First-principles data

Calculations on PbCdS2 (P3m1, #156) (under 1 GPa pressure) with r2SCAN yield a volumetric change of -2.264 %.
Calculations on W3Ag (P2/m) (+1% biaxial strain in the (001) plane, other dimensions held) with EAM (force field) yield a strain energy of 5.964 meV per atom and an average in-plane stress (tensile positive) of 5.641 GPa.
With MEAM (force field), we obtain for Mn2FeCo (Pmmm, #47) (biaxial ε∥ = +0.5%, (001) plane) (remark: doubtful: it relaxed to a cell whose proportions differ from the given one's by over 8%) a strain energy of 0.549 meV per atom and an average in-plane stress (tensile positive) of 1.482 GPa.
Measurements on HfSiO4 (amorphous) find a band gap of 6.0 eV. Calculations on HfSiO4 (F-43m, #216) with PBE0 yield a computed bandgap of 7.03 eV.
Calculations on BiSbSe3 (C2, #5) with PBE yield a CBM effective mass of 0.28 m_0.
Calculations on CoPt2NiSi4 (Pm) with PBEsol yield a formation energy of -0.70 eV atom⁻¹.
Calculations on Pd4GeSi (P-6m2) (at 3 GPa) with PBE yield a volumetric change of -1.831 %.
With SCAN, we obtain for cubic SrVO3 (Pm-3m) (no spin) a D(E) averaged from about 0.4 eV below to about 0.4 eV above EF of 0.331 states/eV per atom.
Calculations on Ba2PbSn3O9 (P4/mmm, #123) with MACE-MPA-0 (machine-learned potential) yield a frequency of the lowest Γ-point optical mode (negative values denote imaginary frequencies) of -94.03 cm-1.
Calculations on HfTi3AlN3 (P-6m2, #187) with PBEsol yield a formation energy of -1.64 eV atom⁻¹.
With PBEsol, we obtain for CuSnO3 (R32, #155) a volume per atom of 11.3 A^3/atom.
Calculations on PbGe7 (I-42m) with PBE yield a D(E) averaged from about 0.2 eV below to about 0.2 eV above EF of 0.060 states/eV per atom.
Calculations on PtP2 (C2/c, #15) with SevenNet-l3i5 (machine-learned potential) (remark: without LO-TO splitting) yield a maximum zone-center phonon frequency (no LO-TO splitting) of 432 cm-1.
With PBEsol, we obtain for ordered ReS1.5Te0.5 (P3m1, #156) a D(E) averaged from about 0.2 eV below to about 0.2 eV above EF of 0.791 states/eV per atom, a spin polarization near the Fermi level of 6.94 % and a maximum local spin moment of 0.305 μ_B.
With LDA, we obtain for Pb2TiSnO6 (I4/m, #87) (+1% biaxial strain in (110), no Poisson relaxation) (remark: doubtful) a CBM effective mass of 0.33 m_0.
With PBEsol, we obtain for Pt3PdFe3 (R3, #146) a formation energy of -0.12 eV atom⁻¹.
Calculations on ordered GaSe0.75S0.25 (P3m1, #156) with PBE+D3(BJ) yield a harmonic average of the effective mass of holes over crystal directions of 0.266 m_0, a GH of 19.69 GPa, an E_VRH of 49.09 GPa, a C11 of 96.59 GPa and a C12 of 24.84 GPa.
With AM05, we obtain for Pt2GeSi (P21/m) a D(E) averaged from about 0.2 eV below to about 0.2 eV above EF of 0.248 states/eV per atom.
Calculations on a sheet of BiSbS3 (-1.5% uniaxial strain in its plane, at right angles to a shortest lattice vector) with LDA (remark: doubtful) yield an ionization energy of 5.96 eV.
Calculations on Hf2HgN2 (P4mm, #99) with PW91 yield a D(E) averaged from about 0.2 eV below to about 0.2 eV above EF of 0.420 states/eV per atom.
With LDA, we obtain for Li2TaNbO6 (C2, #5) (biaxial ε∥ = +1%, (100) plane) a CBM effective mass of 2.28 m_0.
With rigid-ion Morse (force field), we obtain for BaSrZr2O6 (Amm2, #38) (+2.4% biaxial strain in (100), no Poisson relaxation) (remark: doubtful) a strain energy of 22.12 meV per atom and an average in-plane stress (tensile positive) of 9.383 GPa.
Calculations on VWN2 (Pmm2, #25) (biaxial ε∥ = +2.4%, (001) plane) with PBEsol yield a D(E) averaged from about 0.2 eV below to about 0.2 eV above EF of 0.490 states/eV per atom, a strain energy of 27.41 meV per atom and an average in-plane stress (tensile positive) of 19.25 GPa.
With LDA, we obtain for TlAlPAs (Pmm2, #25) (remark: without LO-TO splitting) a maximum zone-center phonon frequency (no LO-TO splitting) of 407 cm-1.
Measurements on Cs3Sb2Br9 (P-3m1) find a volume of 37.80 Å³/atom (diffraction). With MACE-MPA-0+D3(BJ) (machine-learned potential), we obtain for trigonal Cs3Sb2Br9 a volume per atom of 37.9 A^3/atom.
With PBE, we obtain for La2PbHfO6 (R-3, #148) (biaxial ε∥ = +3%, (0001) plane) a volume per atom of 17.3 A^3/atom.
With MACE-MPA-0 (machine-learned potential), we obtain for BaSrNb2O6 (Fm-3m, #225) a volume per atom of 13.9 A^3/atom.
Experiment gives Pt7Cu (Fm-3m) a = 7.789 Å (kitagohaite, Ca7Ge type, powder XRD) and a density of 19.958 g/cm³ (kitagohaite, Ca7Ge type, calculated from X-ray cell). With PBE, we obtain for Pt7Cu (Fm-3m, #225) an a-axis length of 7.857 Å, a ρ_calc of 19.57 g/cc and a mean nearest-neighbour distance of 2.778 Å.
Calculations on CrGeO4 (Cmmm, #65) with PBE yield a maximum local spin moment of 1.739 μ_B.
Calculations on ScInSi2O7 (C2) (+1% biaxial strain in the (010) plane) with PBE yield a CBM effective mass of 0.53 m_0.
With LDA, we obtain for ordered MgS0.5Se0.5 (P4/mmm, #123) ([110] axis strained uniaxially by +1.5%) a computed direct band gap of 1.999 eV.
Calculations on ordered W0.5Mo0.5N (Pmma, #51) ([010] axis strained uniaxially by +1%) with r2SCAN yield a volume per atom of 10.1 A^3/atom.